crystal, symmetry, system, theory, remark, result, experiment
C₃₈H₂₂, "P2₁/c, #14", -, DD-r²SCANH, -, computed lowest direct bandgap 2.469 eV, -
LaY4ScO9, Cm, -, DFT-HSE06, -, computed lowest direct bandgap 5.376 eV, -
rock-salt NaCl, "Fm-3m, #225", -, DFT-r2SCAN, -, computed lowest direct bandgap 6.081 eV, "band gap 8.7 eV (single crystal, direct)"
rock-salt CaO, Fm-3m, -, DFT-HSE06, -, computed lowest direct bandgap 5.734 eV; hole effective mass mh* harmonically averaged over directions 0.846 m_e, "smallest direct gap 7.08 eV (assigned to Γ though others put the least direct gap at X, at an unstated temperature)"
ordered In₀.₂₅Ga₀.₇₅As₀.₂₅Sb₀.₇₅, "Amm2, #38", -, MS2, doubtful: the gap is so narrow that the bands may be crossed or inverted, computed lowest direct bandgap 0.070 eV, -
ZnYGaSe₂Te₂, "C2, #5", -, DFT-HSE06, -, computed lowest direct bandgap 1.806 eV; hole effective mass mh* harmonically averaged over directions 0.462 m_e, -
CaCdOS, "P6₃mc, #186", +0.5% uniaxial strain along [0001], DFT (LDA), -, computed lowest direct bandgap 1.702 eV, -
As₃Al₂N₃P₂, "Cm, #8", on the lattice of In3Al2N3P2, DFT-HSE06, -, computed lowest direct bandgap 0.458 eV, -
Pb5SnTe6, C2/m, -, LC-ωPBE, -, computed lowest direct bandgap 4.620 eV, -
ordered CuIn₀.₅Al₀.₅SSe, "P1, #1", at 6 GPa, rSCAN, -, computed lowest direct bandgap 1.265 eV, -
Ba3SrGe2O6, P-3m1, +1% biaxial strain in the (10-10) plane, rev-vdW-DF2, -, computed lowest direct bandgap 2.292 eV, -
BaF₂, "P4/nmm, #129", -, DFT-r2SCAN, -, computed lowest direct bandgap 7.057 eV, BaF2 (Fm-3m): smallest direct gap 11.0 eV (far-UV reflectance)
ordered YSc₀.₅Al₀.₅N₂, "Pmm2, #25", -, HSEsol, -, computed lowest direct bandgap 1.326 eV, -
C₂I₄, "P2₁/c, #14", at 2 GPa, B1WC, -, computed lowest direct bandgap 3.459 eV, -
K₂CdSiTe₄, "Fmm2, #42", +1.5% biaxial strain in the (010) plane, optPBE-vdW, -, computed lowest direct bandgap 0.843 eV, -
LaAsO₄, "I4₁/amd, #141", -, DD-r²SCANH, -, computed lowest direct bandgap 7.525 eV, -
Na₃AuTe₂, "I4₁32, #214", -, DFT-HSE06, -, computed lowest direct bandgap 2.990 eV, -
ordered NaAl₀.₅Ga₀.₅S₂, "C2, #5", -, DFT-HSE06, -, computed lowest direct bandgap 3.953 eV, -
CaC₄O₄, "I4₁/amd, #141", "+1.6% uniaxial strain along [100], other dimensions held", PBEsol+D3(BJ), -, computed lowest direct bandgap 3.990 eV, -
ordered Cd₀.₄Zn₀.₆Se₀.₆Te₀.₄, "R3m, #160", at 0.5 GPa, GW (G0W0 from r²SCAN), -, computed lowest direct bandgap 1.011 eV, -
C₂HgN₂S₂, "C2/m, #12", -, r²SCAN+D3(BJ), -, computed lowest direct bandgap 2.679 eV, -
ordered Zn₀.₅Cd₀.₅Se₂, "P2₁/c, #14", +4.5% shear strain between [001] and [010], DFT (LDA), -, computed lowest direct bandgap 0.742 eV, -
C4H5N3O2, P1, at 4 GPa, r²SCAN+D3(BJ)-ATM, -, computed lowest direct bandgap 2.225 eV, -
AgGaS₂, "P3m1, #156", +1.5% uniaxial strain along [11-20], GW (G0W0 from HSE06), -, computed lowest direct bandgap 2.148 eV, "unstrained AgGaS2 (I-42d): band gap 2.7 eV (77 K, photoluminescence excitation)"
C₁₀H₆N₄O₄, "Fmmm, #69", at 1.5 GPa, vdW-DF3-opt1, -, computed lowest direct bandgap 1.706 eV, -
Sr₄MgS₅, "I4/mmm, #139", -, OFR2, -, computed lowest direct bandgap 2.428 eV, -
ordered Hg₀.₂₅Cd₀.₇₅S₀.₈₇₅Se₀.₁₂₅, "P3m1, #156", -1% biaxial strain in the (11-20) plane, DFT-HSE06, -, "computed lowest direct bandgap 1.298 eV; strain energy 1.520 meV atom⁻¹; average in-plane normal stress (+ tensile, − compressive) -0.791 GPa", -
B₂Al₃AsSb₄, "Cm, #8", -, TPSSh, -, computed lowest direct bandgap 0.401 eV, -
orthorhombic inverse perovskite Sr₃SiO, -, "+2.4% biaxial strain in the (001) plane, other dimensions held", DFT-r2SCAN, -, computed lowest direct bandgap 0.673 eV, "unstrained Sr3SiO (Pnma): band gap 0.84 eV (powder, diffuse reflectance)"
Sr₂Ca₂Sb₂S, "I4/mmm, #139", -, DFT (LDA), -, computed lowest direct bandgap 0.934 eV, -
Cd₂ZnS₂Te, "P3m1, #156", -, HSE12s, -, computed lowest direct bandgap 0.573 eV, -
MgO, Pm-3m, -, r²SCAN+SOC, -, computed lowest direct bandgap 4.579 eV, "MgO (rocksalt, Fm-3m): band gap 7.67 eV (direct)"